Calculated properties

Within HSE, Th2OsTe in R-3m is found to have a calculated band gap of 0.00 eV.

Within r2SCAN+rVV10, ScGa2 in P6/mmm is found to have a ΔH_f of -0.63 eV/atom.

Within r2SCAN+rVV10, YRuClO6 in P21/c is found to have a mass density of 4.08 g/cc, a ΔE vs. competing phases of 82 meV atom⁻¹ and a cohesive energy of the solid of 4.80 eV/atom.

Within r2SCAN+U, LiNiMnRuO6 in R3 is found to have a ΔH_f of -1.60 eV/atom.

Within r2SCAN+U, Cu3Os4O12 in P2/m is found to have a magnetic moment per atom of 0.07 μ_B/atom.

ZnAlN in P1 was studied in r²SCAN, where its V/N equals 12.1 Å³/atom.

Within r2SCAN+rVV10, Sn2VO3(BO3) in P-1 is found to have a V/N of 11.8 Å³/atom.

Bi2InTe3 in I4/mmm was studied in r2SCAN+rVV10, where its V/N equals 32.3 Å³/atom.

Within HSE, Ag2SbXeF11 in C2/c is found to have a calculated minimum vertical gap between the valence and conduction bands of 1.18 eV.

Within GGA-PBEsol, the ZrReN2 (110) surface in Pnma is found to have a specific surface energy of 1.69 J/m².

Mn2GaC MAX phase in P63/mmc was studied in r²SCAN, where its maximum magnetic moment on an individual atom equals 2.38 μB, its magnetization equals 0.00 T, its abs((N_↑ − N_↓)/(N_↑ + N_↓)) at E_F equals 0.00 % and its energy gain of the FM state over the most stable alternative spin configuration equals -21 meV per magnetic atom. Experimentally, Mn2GaC (P63/mmc) has an ordered moment of 1.51 μB (film, 150 nm, for Mn, 300 K, neutron diffraction).

Nb3Mn3C in I41md was studied in r²SCAN, where its mass density equals 7.54 g/cc, its ΔE vs. competing phases equals -1 meV atom⁻¹, its cohesive energy of the solid equals 5.50 eV/atom and its density of states at the Fermi level equals 0.46 per eV per atom.

Zr2VAl3 in P63/mmc was studied in r²SCAN, where its lowest optical phonon frequency ω_opt(Γ) equals 120 cm-1 and its highest Γ-point phonon frequency without LO–TO splitting equals 452 cm-1.

Within HSE, MgCd2IrO6 in P21/c is found to have a V/N of 11.3 Å³/atom.

Sn(PO4)Cl in C2/c was studied in r²SCAN (remark: the crystal is unstable), where its energy cost of O2 loss equals 3.13 eV per molecule.

CuS2 in P-421m was studied in r2SCAN+rVV10, where its modulus of elasticity in shear equals 22 GPa and its tensile modulus equals 55 GPa.